Computed values

TiSnPb2O6 (space group Pmm2, orthorhombic), [100], [010] shear strain component = +2.25% / HSEsol / calculated band gap 3.00 eV
Ge2ZrHfO6 (space group P4/mmm, tetragonal), cell parameters taken from Ge2ZrTiO6 / DFT (PBEsol) / calculated band gap 1.53 eV
LaAgNCl (space group R3m, rhombohedral), biaxially strained by +3% in the (0001) plane / r2SCAN+D3(BJ) / calculated band gap 2.06 eV
Zr2CaBaO6 (space group P4/mmm, tetragonal) / DFT (LDA) / calculated band gap 3.13 eV
Cu2ZnGeSe4 (CZGSe) (space group I-4, tetragonal), biaxially strained by -4.5% in the (100) plane / PBE+D3 / calculated band gap 0.18 eV [measured: unstrained Cu2ZnGeSe4 (I-4): band gap 1.38 eV (powder, diffuse reflectance)]
α-caesium lead iodide (space group Pm-3m, cubic) / PBEsol+D3(BJ) / calculated band gap 1.05 eV
ordered Mg0.75Cd0.25O (space group C2/m, monoclinic) / DFT (PBE) / calculated band gap 2.24 eV
Al3As2Sb (space group P3m1, trigonal) / DFT (PBEsol) / calculated band gap 0.65 eV
RuNbO4 (space group Cmmm), +1.6% uniaxial strain along [100], other dimensions held / DFT (PBE) / calculated band gap 0.00 eV
AuAgTe4 (space group P2/c), -1.5% biaxial strain in the (100) plane / PBE+D3(BJ) / calculated band gap 0.00 eV [measured: unstrained AuAgTe4 (P2/c): band gap 0 eV (metallic, no gap)]
In2GaAlN4 (space group Cm), -1% uniaxial strain along [100] / HSE06@PBE / calculated band gap 1.78 eV
Al2Mo3Ti3C4 (space group P3m1, trigonal), at p = 10 GPa / LAK / calculated band gap 0.00 eV
cubic barium titanium oxide (space group Pm-3m, cubic), biaxially strained by +1% in the (111) plane / GW (G0W0@PBEsol) / calculated band gap 3.00 eV [measured: unstrained BaTiO3 (Pm-3m): band gap 3.41 eV (thermal gap from high-temperature equilibrium conductivity (above 600 C), conductivity minimum vs PO2)]
monoclinic zirconium oxide (space group P21/c, monoclinic) / DFT (r2SCAN) / calculated band gap 4.14 eV [measured: band gap 5.5 eV]
Ga4TeSe2S (space group Cm, monoclinic), biaxially strained by +2.4% in the (001) plane / GW (G0W0@PBE) / calculated band gap 1.04 eV
Cu3TeS3Cl (space group R3m), -0.5% biaxial strain in the (11-20) plane / HSEsol / calculated band gap 1.66 eV
Pb2SeTe (space group R-3m) / hybrid DFT (HSE06) / calculated band gap 0.89 eV [measured: PbSe0.5Te0.5 (alloy, Fm-3m): band gap 0.3 eV (300 K, optical gap)]
SiC (space group P63/mmc) / DFT (LDA) / calculated band gap 0.00 eV [measured: SiC (phase not stated): band gap 2.3 eV (298 K, one of two polymorphs)]
MgCl2 (space group Pnnm) / DFT (LDA) / calculated band gap 4.96 eV [measured: MgCl2 (R-3m): band gap 9.2 eV]
Sc2GaAlO6 (space group R3) / GW (G0W0@PBE) / calculated band gap 6.82 eV
Cd3CoO4 (space group Pm, monoclinic) / DFT (r2SCAN) / calculated band gap 0.00 eV
Ga3AlSb4 (space group R3m), +3.38% shear strain between [0001] and [1-100] / LAK / calculated band gap 0.80 eV
KSb2 (space group Fd-3m, cubic) / optB88-vdW / calculated band gap 0.00 eV
Ni4Lu3YSb4 (space group P-43m, cubic), at p = 12 GPa / HSEsol / calculated band gap 0.42 eV